Zr2Co2Ga3Al7 (Cmm2, No. 35)
functional: r²SCAN
magnetic moment: 0.00 μB per atom

(10-1)-oriented CoGaAl2O6 surface (P2/c, No. 13), no spin
functional: r²SCAN
surface energy: 2.13 J/m²

Sr3PtHf2O9 (P21/c, No. 14)
functional: HSE06
calculated least direct gap: 3.77 eV

SnGe8S12 (P312)
functional: r²SCAN
formation energy: -0.27 eV per atom

Ca3SiO4(O2) (C2/c, No. 15), (211) surface
functional: band alignment in G0W0 (on r2SCAN's bands)
remark: about 0.4 eV less on a face of like energy
ionisation energy by G0W0 at the most stable face: 6.53 eV
electron affinity by G0W0 at the most stable face: -0.40 eV

NbW2O8 (P212121)
functional: r2SCAN+U
remark: the magnetic order is undecided
largest atomic moment: 0.35 μB
magnetisation: 0.00 T
lead of parallel spins over the best other order: 0.0 meV per magnetic atom

Mg26SnAs18 (R-3m, No. 166)
functional: r2SCAN+rVV10
density: 3.64 g/cm³
energy above competing phases: 33 meV/atom
cohesive energy: 3.07 eV/atom

Ca2Ir2Al (C2/c, No. 15)
functional: r²SCAN
bulk modulus: 93 GPa

BaGa(BO3)F2 (P63/m, No. 176)
functional: DD-r2SCANH with spin-orbit coupling
excess of the least direct gap over the band gap by DD-r2SCANH: 0.39 eV

Ru3Cd (P-3m1), (0001) surface
functional: r²SCAN
surface energy: 0.36 J/m²

AlIr2O6 (Cmmm, No. 65)
functional: r²SCAN
mean surface energy of the equilibrium shape: 1.45 J/m²
share of the equilibrium shape on its main form of face: 43 %
flatness of the equilibrium shape: 1.8
elongation of the equilibrium shape: 1.01
sphericity of the equilibrium shape: 0.85
formation energy of a 5 nm particle: -1.404 eV per atom

Al2Mo2O8(AsO4) (C2/c, No. 15)
functional: PBE0
calculated least direct gap: 1.47 eV
density: 3.24 g/cm³
energy above competing phases: 129 meV/atom

CaTa2O6 (P42/mnm, No. 136), interstitial helium atom
functional: r²SCAN
binding energy of one added He atom: -0.97 eV
volume that one added He atom takes up: 0.6 Å³
change of the cell's net moment with one He atom added: 0.00 μB

MnCuGe (P-62m)
functional: r²SCAN
volume: 14.5 Å³ per atom

(001)-oriented PtRhSbTe3 surface (P21, No. 4)
functional: r2SCAN+rVV10
work function: 4.72 eV

InRhS3 (R3m, No. 160)
functional: optB88-vdW
formation energy: -0.50 eV per atom

Y3InSbAsTe2 (R3m, No. 160)
functional: r²SCAN
calculated band gap: 0.00 eV

ScCoSi (P-62m, No. 189)
functional: r²SCAN
remark: the magnetic order is undecided
largest atomic moment: 1.34 μB
magnetisation: 0.09 T
size of the spin polarisation at Fermi level: 28 %
lead of parallel spins over the best other order: -19 meV per magnetic atom

RbY3Te8 (P21/c, No. 14)
functional: r2SCAN+rVV10
volume: 32.8 Å³ per atom

La2PdGa (P21/m, No. 11)
functional: r²SCAN
bulk modulus: 59 GPa

Ca(SCN)2 (C2/c, No. 15)
functional: r2SCAN+rVV10
magnetic moment: 0.00 μB per atom

NaMgAl13Te20 (P1, No. 1)
functional: r2SCAN+rVV10
density: 4.38 g/cm³
energy above competing phases: 9 meV/atom
cohesive energy: 3.49 eV/atom

ThB2C2 (P4/mbm, No. 127)
functional: r²SCAN
density: 8.28 g/cm³
energy above competing phases: 21 meV/atom
cohesive energy: 7.16 eV/atom
states at Fermi level: 0.21 per eV per atom

LaTaO4 (C2/c, No. 15)
functional: HSEsol
electronic permittivity: 4.15
lowest optical vibration at Γ: 106 cm⁻¹
highest vibration at Γ, with the longitudinal shift: 842 cm⁻¹
measured: LaTaO4 (monoclinic P21/c): electronic permittivity 4.63 (ceramic, 300 K, infrared reflectivity fit)